Calculated properties

Crystal & Space group & Case & Theory & Remark & Result & experimental value \\
\hline
NaI & Fm-3m & at 1 GPa & PBE+D3(BJ) & - & cell volume per atom 31 Å³ per atom & NaI (Fm-3m) at ambient pressure: volume 33.90 Å³/atom (diffraction) \\
orthorhombic intermetallic AuIn & #65 & - & GGA-PBEsol & - & electronic density of states near the Fermi level (within about 0.2 eV) 0.367 states/eV per atom & - \\
β-yttrium disilicate & - & - & CHGNet 0.3.0 (machine-learned potential) & - & cell volume per atom 13 Å³ per atom & volume 12.92 Å³/atom (280 K, diffraction) \\
orthorhombic MnCd2SeTe2 & #44 & -1% (001) biaxial strain & GGA-PBEsol & doubtful: the gap is so narrow that the bands may be inverted & directionally averaged hole effective mass (harmonic mean) 0.114 m_e & - \\
Ta2NbN3 & P-62m & +3% uniaxial strain along [0001] & GGA-PBEsol & - & electronic density of states near the Fermi level (within about 0.4 eV) 0.120 states/eV per atom; E_strain 17.93 meV per atom; applied uniaxial stress (σ > 0 for tension) 16.72 GPa & - \\
trigonal HfMoN2 (hafnium molybdenum nitride) & #164 & -0.8% (11-20) biaxial strain & GGA-PBE & - & cell volume per atom 11 Å³ per atom & - \\
Sc2YN3 & P-3m1 & on the lattice of Sc2InN3 & GGA-PBE & - & mean distance to the closest neighbouring atom 2.277 Å; average distance from the Y site to its 6 nearest neighbors 2.355 Å & - \\
trigonal In4TeSeS2 & #156 & - & PET-OMat-S+D3(BJ) (machine-learned potential) & - & formation energy per atom -0.5 eV/atom & - \\
tetragonal CdMgZn2Se4 (cadmium magnesium zinc selenide) & #111 & +1.6% (110) biaxial strain & SCAN & - & calculated energy band gap 1.5 eV & - \\
TiSnSe4 (titanium tin selenide) & - & free-standing 2D crystal & r2SCAN meta-GGA & - & electronic density of states near the Fermi level (within about 0.2 eV) 0.188 states/eV per atom & - \\
hexagonal NbTi2MoS8 (niobium titanium molybdenum sulfide) & #187 & uniaxially strained by +1.6% along [11-20], zero transverse strain & optB88-vdW & - & electronic density of states near the Fermi level (within about 0.4 eV) 0.390 states/eV per atom & - \\
hexagonal In2GaAlO6 (indium gallium aluminum oxide) & #187 & - & PW91 & - & conduction-band effective mass 0.24 m_e & - \\
orthorhombic intermetallic W2Rh3Co3 & #38 & - & TPSS & - & net spin moment 0.2 μB/atom & - \\
GeSnI4 & - & sheet, -0.75% biaxial strain in its plane & HSE06+D3(BJ) & - & calculated energy band gap 2.6 eV & - \\
CoNiAl2 & Cmmm & +0.5% biaxial strain in the (001) plane & GGA-PBEsol & - & calculated energy band gap 0.0 eV & - \\
rhombohedral SnCu2GeO6 & #146 & - & r2SCAN meta-GGA & - & cell volume per atom 10 Å³ per atom & - \\